Simulation summary

According to r2SCANh, Ag₃PbZn₂O₆ [C2/m, No. 12] has a calculated energy gap of 0.00 eV.
At the r2SCAN+D4 level, HfSe5 [Cmcm] (remark: without spin-orbit coupling) shows a calculated energy gap of 0.00 eV.
According to HSE, LiScO2 [P63/mmc] has a calculated energy gap of 5.34 eV.
According to HSE, LiBC [P4/mbm] has a calculated energy gap of 0.00 eV.
Experimentally, Ag3SbS3 (pyrargyrite, R3c) has a band gap of 1.84 eV (powder, diffuse reflectance spectroscopy). At the r²SCAN level, pyrostilpnite (Ag₃SbS₃) shows a calculated energy gap of 1.73 eV.
At the G0W0 with spin-orbit coupling level, SrPdS₂ [I4₁/amd, No. 141] shows a calculated energy gap of 1.85 eV.
At the GGA-PBEsol level, BaZr₆C₃O₆ [P3̄1m, No. 162] shows a calculated energy gap of 0.00 eV.
According to HSEsol, ScNb₃O₆ [P6₃22, No. 182] has a calculated energy gap of 1.93 eV.
According to HSE, GeSi₁₁C₁₂ [P31m, No. 157] has a calculated energy gap of 3.16 eV.
At the HSE level, Sc3As5O12 [I-43m] shows a calculated energy gap of 4.29 eV.
At the r²SCAN level, ThTcCoSi₂ [Cccm, No. 66] shows a calculated energy gap of 0.00 eV.
At the HSE level, BaPbSb₂(PO₄)₄(P₂O₇) [P3, No. 143] shows a calculated energy gap of 2.16 eV.
According to r²SCAN, Rb₆BaBi₄Hf₄O₁₈ [P2/m, No. 10] has a calculated energy gap of 3.13 eV.
According to HSE, Sb₃AsI₁₂Br₈Cl₂₄ [P1̄, No. 2] has a calculated energy gap of 1.31 eV.
At the r²SCAN level, TmMgScCS₂ [P3m1, No. 156] (remark: 4f levels left out) shows a calculated energy gap of 0.76 eV.
According to HSEsol, Ba₁₂Mn₂₃BeP₂₄ [I222, No. 23] has a calculated energy gap of 0.84 eV.